Calculations on Ni3AgAl4 intermetallic in Cmmm (under biaxial strain of -1.5% in the (001) plane) with CHGNet 0.3.0 (machine-learned potential) yield an average volume per atom of 13.0 A^3/atom. Calculations on bcc nickel with PBE yield an average volume per atom of 11.0 A^3/atom. Experimentally, Ni (Fm-3m) has a volume of 10.94 Å³/atom (293 K, diffraction). Calculations on ordered GaSe0.25S0.75 in P3m1 with LDA yield an average volume per atom of 21.6 A^3/atom. Calculations on HfZr2Nb2C2N3 in Imm2 (+2.4% strain applied along the [100] axis) with PBEsol yield an average volume per atom of 11.6 A^3/atom. Calculations on KLaTe2 in R-3m with revPBE yield an average volume per atom of 41.1 A^3/atom. Experimentally, KLaTe2 (R-3m) has a volume of 38.36 Å³/atom (diffraction). Calculations on CoAgAl2 intermetallic in P4/mmm with PBEsol yield an average volume per atom of 13.7 A^3/atom. Calculations on SnGe2SiO8 in Cmmm with PBEsol yield an average volume per atom of 9.7 A^3/atom. Calculations on 8H-zinc monosulfide (under biaxial strain of -2% in the (0001) plane) with PBEsol yield an average volume per atom of 18.7 A^3/atom. When unstrained ZnS (8-layer polytype, P63mc) is measured, the volume is 19.71 Å³/atom (diffraction).